phonons alone in r2SCAN, at 300 K gives Zr2Ni3 [Cmcm, No. 63] (spin-orbit: if heavy) an electron-phonon resistivity ρe-ph at T = 300 K of 50.07 micro-ohm cm and a conduction-electron mean free path at 300 K calculated with r2SCAN plus any correction for spin-orbit interaction of 3.8 nm. Experimentally, Zr2Ni3 (amorphous) has a resistivity of 175 μΩ cm. DFT (r2SCAN) predicts that Fe5Al4 [I4/mmm, No. 139] has a formation energy from the elements of -0.17 eV per atom. DFT (r2SCAN) predicts that Y4MgCo [F-43m, No. 216] has a maximum local moment m_max of 0.78 Bohr magnetons, a magnetisation μ0M of 0.00 T, a Fermi-level spin polarization magnitude of 0.00 % and an energetic preference for ferromagnetism over the lowest-lying alternative ordering of -7 meV per magnetic atom. PBEsol, with HSE06's band energies predicts that ordered Ga0.25Al0.75N [Pm, No. 6] has a thermopower magnitude at an electron density of 10¹⁸ cm⁻³ from the same model of 300 μV K⁻¹ and a m*_DOS (electrons, HSE06 bands) of 0.29 m₀. r2SCAN+rVV10 gives anti-K2NiF4-type Ca4Bi2O a lowest zone-center optical phonon frequency of 63 cm-1 and an ω_max(Γ) with LO–TO splitting of 374 cm-1. r2SCAN+rVV10 predicts that ScVTe2O8 [P2_1/c, No. 14] has a magnetization M of 0.00 μB/atom. hybrid DFT (HSE06) predicts that BaSn(BO3)2 [R-3] has a lattice thermal conductivity along the most conductive direction at 300 K from the Boltzmann transport equation with HSE06 of 5.56 W/mK. DFT (r2SCAN) predicts that V3Rh2 [I4/mmm, No. 139] has a phonon-limited resistivity at 300 K along the most conductive direction (r2SCAN, with any spin-orbit correction) of 38.78 micro-ohm cm. DFT (r2SCAN) gives Ti3C2Sb [P6_3/mmc, No. 194] an average interband ε2 from 800 to 2500 nm of 36.9, a volume-normalized absorption cross-section of a small spherical particle in water, averaged over λ = 700–1350 nm of 5.4 μm² per μm³ and a volume-normalized absorption cross-section of a small spherical particle in water, averaged over λ = 400–700 nm of 15.8 μm² per μm³. r2SCAN+rVV10 gives a (110) slab of MgZn2Se3 [Cmc2_1, No. 36] an E_surf of 0.52 J m-2. DFT (r2SCAN) predicts that AlNb3N4 [Pm-3m, No. 221] has a magnetization M of 0.00 μB/atom. r2SCANh predicts that Sn(PO4)(OH) [P-1] has a magnetization M of 0.00 μB/atom. r2SCAN+U+rVV10 gives MnGaO3F [Imma] a volume of 9.7 Å3/atom. DFT (r2SCAN) gives a (110) slab of cubic calcium titanate [Pm-3m, No. 221] an E_surf of 0.91 J m-2. DD-r2SCANH predicts that calcium magnesium nitride [P-3m1, No. 164] has a theoretical Eg of 4.01 eV. As measured, it has a band gap of 3.25 eV (powder, optical reflectance). hybrid DFT (HSE06) predicts that AgAsS2 [R-3] has a theoretical Eg (direct) of 2.34 eV. Measurements on AgAsS2 (phase not stated) find a smallest direct gap of 2.14 eV (293 K, photoconductivity spectral maximum). r2SCAN+rVV10 gives SrCaMgP2 [Cmc21] a Debye velocity vD of 3.77 km s⁻¹, a highest acoustic velocity v_max over all propagation directions of 6.56 km s⁻¹, a minimum sound velocity over all directions of 2.58 km s⁻¹, a longitudinal acoustic impedance of the polycrystalline aggregate of 16.7 MRayl and a κ_min (Cahill, 300 K) of 0.76 W/mK. r2SCANh gives 2H delafossite copper aluminum oxide a magnetization M of 0.00 μB/atom. DFT (r2SCAN) gives a (100) slab of Pd5Ag4 [I4/mmm, No. 139] a work function of 4.58 eV. r2SCAN+rVV10 predicts that a (102) slab of ordered Mg0.5Zn0.5SnAs2 [I-4, No. 82] has an E_surf of 0.81 J m-2. DFT (r2SCAN) gives KYSiS4 [P2_1, No. 4] a κL along the highest-κ direction at 300 K (r2SCAN, BTE) of 1.51 W/mK. Boltzmann equation in r2SCAN+rVV10 predicts that Bi2In2Se5 [P-3m1, No. 164] (temperature: 300) has an average lattice thermal conductivity at 300 K (r2SCAN+rVV10) of 3.05 W/mK, a lowest principal lattice thermal conductivity at 300 K from the phonon Boltzmann equation with r2SCAN force constants of 0.48 W/mK, a κL anisotropy (max/min) at 300 K from the r²SCAN phonon BTE of 8.92, a mean fractional phonon linewidth at T = 300 K from r²SCAN Boltzmann transport calculations of 2.26 % and an off-diagonal share of the lattice thermal conductivity at 300 K from r2SCAN Boltzmann transport of 3.40 %. DFT (r2SCAN) gives La3BiO6 [R-3, No. 148] (no spin) a volume of 18.1 Å3/atom. DFT (r2SCAN) predicts that trinickel diarsenide [P-4m2, No. 115] has a formation energy from the elements of -0.16 eV per atom.